r2SCAN meta-GGA run on La5As4Bi in I4/mmm, -3% uniaxial strain along [110] finished: reflectivity at 589 nm = 33.30 %, refractive index at a wavelength of 589 nm = 3.157, extinction coefficient at 589 nm = 1.286, extinction coefficient at 193 nm = 2.500
rev-vdW-DF2 run on O in P42/mnm, under 8 GPa finished: reflectivity at 589 nm = 3.752 %, refractive index at a wavelength of 589 nm = 1.480, extinction coefficient at 589 nm = 0.016, refractive index at a wavelength of 193 nm = 1.846, extinction coefficient at 193 nm = 1.051; vs measured: O2 (solid) at ambient pressure: refractive index 1.25 (4 K)
r2SCAN meta-GGA run on TiRuCo2Si5 in P3m1 finished: reflectivity at 589 nm = 51.15 %, refractive index at a wavelength of 589 nm = 3.880, extinction coefficient at 589 nm = 2.821, refractive index at a wavelength of 193 nm = 2.513, extinction coefficient at 193 nm = 2.417
r2SCAN meta-GGA run on Al5Ga3N7Sb in P3m1 finished: reflectivity at 589 nm = 12.39 %, refractive index at a wavelength of 589 nm = 1.223, extinction coefficient at 589 nm = 0.801, refractive index at a wavelength of 193 nm = 2.330, extinction coefficient at 193 nm = 0.861
r2SCAN meta-GGA run on SnAg3 in P63/mmc finished: reflectivity at 589 nm = 71.85 %, refractive index at a wavelength of 589 nm = 2.084, extinction coefficient at 589 nm = 4.484, extinction coefficient at 193 nm = 1.503
DFT (PBEsol) run on Ga5NiMn4 in P4/mmm finished: reflectivity at 589 nm = 50.75 %, refractive index at a wavelength of 589 nm = 2.935, extinction coefficient at 589 nm = 2.890, refractive index at a wavelength of 193 nm = 1.701, extinction coefficient at 193 nm = 2.978
LAK run on Al2Ti6O in P-3m1, under 9 GPa finished: reflectivity at 589 nm = 52.97 %, refractive index at a wavelength of 589 nm = 3.158, extinction coefficient at 589 nm = 3.093, refractive index at a wavelength of 193 nm = 1.405, extinction coefficient at 193 nm = 1.854
r2SCAN meta-GGA run on SnCdAs2 in Ama2 finished: reflectivity at 589 nm = 33.31 %, refractive index at a wavelength of 589 nm = 3.325, extinction coefficient at 589 nm = 1.112, refractive index at a wavelength of 193 nm = 1.216, extinction coefficient at 193 nm = 2.307; vs measured: SnCdAs2 (I-42d): refractive index 3.7 (experimental value quoted from a compilation)